Calculated properties

## In2AlMg in I-4m2, no. 119, (001) biaxial strain, ε = -3%
MACE-MPA-0 (machine-learned potential) results
volume: 22.3 Å^3/atom

## In2TeS4 in C2/m, no. 12, (001) biaxial strain, ε = -0.75%
rVV10 results
volume: 26.6 Å^3/atom

## CuAg5 in P4/mmm, no. 123
HSE06 results
volume: 16.8 Å^3/atom

## Mn3Be3Se4Te2 in P3m1, no. 156
r²SCAN+rVV10 results
remark: not the ground state
volume: 22.7 Å^3/atom

## ZnPdSb2 in P-3m1, no. 164
HSE06 results
volume: 21.6 Å^3/atom

## GaInAu2Se2Te2 in C2, no. 5
PBEsol results
volume: 28.3 Å^3/atom

## Zn3RhZr3Ge2 in P-62m, no. 189
PBEsol results
volume: 16.6 Å^3/atom

## ZnAl2Se4 in I-42m, -1% biaxial strain in the (110) plane
PET-MAD-S 1.6+D3(BJ) (machine-learned potential) results
volume: 23.1 Å^3/atom
measured: unstrained ZnAl2Se4 (I-4): volume = 23.58 Å³/atom (diffraction)

## CdPb3S2Se2 in R3m, no. 160
HSE06 results
volume: 26.2 Å^3/atom

## Cu2PtMn in I4/mmm, no. 139, +3% [110] uniaxial strain
PBEsol results
volume: 12.9 Å^3/atom

## 3R-NbS2 in R3m, no. 160, (0001) biaxial strain, ε = +1%
r²SCAN+D3(BJ) results
volume: 19.8 Å^3/atom

## CdHg4Se2Te3 in Imm2, no. 44, (010) biaxial strain, ε = -1%
PET-OMat-S (machine-learned potential) results
volume: 33.8 Å^3/atom

## YScO4 in Cm, at 6 GPa
HSE06 results
volume: 11.3 Å^3/atom

## ordered Cd0.8Mg0.2S in I-4m2, no. 119
PBEsol results
volume: 24.2 Å^3/atom

## Au4Ca2Ba2As3P in Cm, no. 8, at 3 gigapascals
GAM results
volume: 24.6 Å^3/atom

## ordered Mg0.75Hg0.25S in P-43m, no. 215
PET-OMAD-S (machine-learned potential) results
volume: 23.1 Å^3/atom